First-principles data

At the DFT (r2SCAN) level, a neutral sulfur antisite on the platinum site (S_{Pt}) in VPtS4 [C2/m] (36-atom supercell, elemental reference states) (remark: doubtful: it includes the strain energy of another functional's geometry) shows a defect formation energy of 2.3 eV.
According to DFT (r2SCAN), the (110) Pd4P surface [I41/a] (5.4 Å slab) has a mean distance to the nearest neighbour of 2.300 Å, a distance between the film's outermost nuclei of 4.089 Å and a shortest distance between two atoms of 2.275 Å.
According to MGGAC, a gold dopant on a magnesium site (Au_{Mg}) (site 2 of 3) in Mg3MoO6 [R3] (16.7% Au-doped) has a net spin moment of the cell of 0.996 μB and a largest spin moment on one atom of 0.461 μB.
According to DFT (LDA), a neutral calcium interstitial (Ca_{i}) in CaIn2SnO6 [R3] (30-atom supercell, elemental reference states) (remark: doubtful: it includes the strain energy of another functional's geometry) has a defect formation energy of -0.9 eV.
At the DFT (r2SCAN) level, a neutral vacancy on the magnesium sublattice (V_{Mg}) (site 1 of 2) in Ba2Mg2Sb3 [P-1] (supercell of 28 atoms) (remark: doubtful: the moment doesn't fit the electron count, so bands are partly filled on this k-mesh) shows a net spin moment of the cell of 1.061 μB and a largest spin moment on one atom of 0.217 μB.
According to r2SCAN+SOC, a neutral vacancy on the gold sublattice (V_{Au}) (4-fold site) in Ba2Au3Ga4Ge [P-4m2] (30-atom supercell, elemental reference states) (remark: doubtful: it includes the strain energy of another functional's geometry) has a defect formation energy of 0.8 eV.
At the BEEF-vdW level, the (100) Na4LiI5 surface [Immm] (8.9 Å slab) shows an electron affinity of 2.9 eV.
According to GAM, the (10-10) CoAgAl2 surface [P-3m1] (9.8 Å slab) has a density of states within about 0.2 eV of the Fermi level of 0.635 states/eV per atom, a spin polarisation near the Fermi level of -41.79 % and a largest spin moment on one atom of 1.409 μB.
At the DFT (r2SCAN) level, a neutral vacancy on the germanium sublattice (V_{Ge}) in Sc4GeSe3 [I4/mmm] (supercell of 32 atoms) shows a mean outward shift of the defect site's first shell of neighbours of 0.114 Å and a largest shift of a host atom of 0.163 Å.
At the HSE12s level, the (100) Pt2NiCu3 surface [C2/m] (7.8 Å slab) shows a theoretical band gap of 0.0 eV.
According to WC, the (100) surface of GaAl4PSb4 [Imm2] (6.4 Å film) has a theoretical band gap of 0.2 eV.
According to TM, the (110) In2AsSb surface [Pmc21] (15.4 Å slab) has a theoretical band gap of 0.5 eV. In experiments on InAs0.50Sb0.50 (alloy, zinc blende, F-43m), the band gap is 0.11 eV (film, 5 K, magneto-infrared transmission).
According to DFT (PBEsol), the (010) surface of Sc3P2 [Pnma] (7.5 Å film) has a density of states within about 0.2 eV of the Fermi level of 0.932 states/eV per atom.
At the DFT (LDA) level, the neutral nitrogen interstitial (N_{i}) in BaAgGa6 [P4/mmm] (32-atom supercell, elemental reference states) (remark: doubtful: it includes the strain energy of another functional's geometry) shows a defect formation energy of -0.4 eV.
At the DFT (LDA) level, YZnNiGe2 [I-4m2] (remark: doubtful: it includes the strain energy of another functional's geometry) shows an energy of formation of -0.6 eV/atom.
At the HSEsol+SOC level, ScHfIr2 [I4/mmm] shows a theoretical band gap of 0.0 eV.